H4FeO2Cl2 (C2/m), +0.5% biaxial strain in the (010) plane by DFT-PBEsol → magnetic moment per atom 0.44 μ_B/atom; vs experimental value: unstrained H4FeO2Cl2 (C2/m): saturation moment per atom = 0.4722 μB (in a saturating field, 4 K, static-field magnetization)
molybdenum rhenium selenide (MoReSe4) (P-6m2, no. 187) by rev-vdW-DF2 → magnetic moment per atom 0.06 μ_B/atom